a hybrid's calculation of manganese's light (HSE06 ΔSCF on r2SCAN+U's structure, scaled to measurement) gives Mg2Ge3O8 (space group P4_332) a luminescence energy of divalent manganese of 2.343 eV.
r2SCAN predicts that SnIn24Si23O72 (space group P312) has a ΔHf of -2.3 eV atom⁻¹.
HSE06 gives Ti2ZnMgO6 (space group R3) a net spin moment of 0.0 Bohr magnetons per atom.
TDDFT on the F centre (PBE0, in an embedded cluster) gives Na2BrCl (space group R-3m) a mean F-band absorption energy E_abs from time-dependent DFT of 2.90 eV, a lowest F-center absorption energy (TDDFT) of 2.686 eV and a F-center band splitting (TDDFT) of 0.33 eV.